{"compound": "TaMnCoAl", "space_group": "F-43m", "method": "r²SCAN", "bulk modulus [GPa]": 228}
{"compound": "MgBr2", "space_group": "P-3m1", "method": "PBE", "E_form [eV/atom]": -1.51, "experimental value": "MgBr2 (hexagonal, P-3m1): formation enthalpy = -524.3 kJ/mol (298 K)"}
{"compound": "SrZnO2", "space_group": "I-42d", "method": "PBE", "V/N [Å3/atom]": 14.9, "experimental value": "SrZnO2 (Pnma): volume = 13.90 Å³/atom (diffraction)"}
{"compound": "orthorhombic Br₂Cl₂Nb", "space_group": "No. 71", "method": "r2SCAN+rVV10", "E_form [eV/atom]": -1.35}
{"compound": "PdCl2", "space_group": "C2/m", "method": "PBE", "density ρ [g/cm^3]": 2.91, "formation energy with respect to competing phases [meV per atom]": 27, "energy of cohesion [eV/atom]": 2.70, "experimental value": "PdCl2 (phase not stated): cohesive energy = 2.83 eV per atom (heats of formation); PdCl2 (rhombic, Pnnm): density = 4 g/cm³"}
{"compound": "tetragonal BaOs₂P₂", "space_group": "No. 139", "method": "PBE", "bulk modulus [GPa]": 96}
{"compound": "monoclinic Mn₉O₁₀", "space_group": "No. 12", "method": "r2SCAN+U", "density ρ [g/cm^3]": 5.13, "formation energy with respect to competing phases [meV per atom]": 45, "total density of states (TDOS) at E_F [per eV per atom]": 0.25}
{"compound": "orthorhombic Ga₃Sc₅", "space_group": "No. 55", "method": "r²SCAN", "density ρ [g/cm^3]": 4.41, "formation energy with respect to competing phases [meV per atom]": 50, "energy of cohesion [eV/atom]": 4.14, "total density of states (TDOS) at E_F [per eV per atom]": 0.68}
{"compound": "Zn2AlAsN4", "space_group": "I-4", "method": "r2SCANh", "calculated energy band gap [eV]": 3.51}
{"compound": "monoclinic Li₂O₂Zn", "space_group": "No. 14", "method": "r²SCAN", "density ρ [g/cm^3]": 3.97, "energy of cohesion [eV/atom]": 3.88}
{"compound": "RbNbO3", "space_group": "Cmcm", "method": "r²SCAN", "density ρ [g/cm^3]": 3.06, "formation energy with respect to competing phases [meV per atom]": 106, "energy of cohesion [eV/atom]": 5.76}
{"compound": "K2C3O4F6", "space_group": "Pnnm", "method": "PBE0", "calculated lowest direct bandgap [eV]": 8.40, "density ρ [g/cm^3]": 2.09, "formation energy with respect to competing phases [meV per atom]": 17}
{"compound": "tetragonal BiLa", "space_group": "No. 123", "system": "spin polarisation off", "method": "r²SCAN", "E_form [eV/atom]": -1.04, "experimental value": "BiLa (NaCl type, Fm-3m): formation enthalpy = -53 kcal/mol"}
{"compound": "K4CdO2F2", "space_group": "I4/mmm", "method": "r2SCANh", "calculated energy band gap [eV]": 3.14}
{"compound": "tetragonal Co₂PbSc₂", "space_group": "No. 127", "method": "r²SCAN", "bulk modulus [GPa]": 89}
{"compound": "rhombohedral BaC₂MgO₆", "space_group": "No. 148", "method": "r²SCAN", "density ρ [g/cm^3]": 3.84, "energy of cohesion [eV/atom]": 5.93, "experimental value": "BaC2MgO6 (norsethite, R32): density = 3.838 g/cm³ (298 K, X-ray)"}
{"compound": "cubic Co₂LiNb", "space_group": "No. 225", "method": "r²SCAN", "V/N [Å3/atom]": 12.7}
{"compound": "trigonal LaLiO₈S₂", "space_group": "No. 164", "method": "HSE06", "calculated energy band gap [eV]": 6.89}
{"compound": "tetragonal Cl₄Cs₂Mn", "space_group": "No. 139", "method": "r2SCAN+U+rVV10 fit to orders, mean field", "MFA antiferromagnetic transition temperature T_N by energy-mapping analysis [K]": 101}
{"compound": "monoclinic MnNi₄O₈", "space_group": "No. 12", "method": "r²SCAN", "net spin moment [μB/atom]": 0.54}
{"compound": "hexagonal FMo₂S", "space_group": "No. 187", "method": "PBE", "V/N [Å3/atom]": 14.6}
{"compound": "tetragonal ordered Cs₀.₅Rb₀.₅PaSe₃", "space_group": "No. 123", "method": "r²SCAN", "density ρ [g/cm^3]": 5.74, "formation energy with respect to competing phases [meV per atom]": 0, "energy of cohesion [eV/atom]": 4.57}
{"compound": "6H-perovskite Ba₃NiO₉Ru₂", "method": "r²SCAN", "E_form [eV/atom]": -2.08}
{"compound": "hexagonal CsGeNi₃Sn₄", "space_group": "No. 191", "method": "r²SCAN", "density ρ [g/cm^3]": 6.33, "formation energy with respect to competing phases [meV per atom]": 71, "energy of cohesion [eV/atom]": 3.69, "total density of states (TDOS) at E_F [per eV per atom]": 0.52}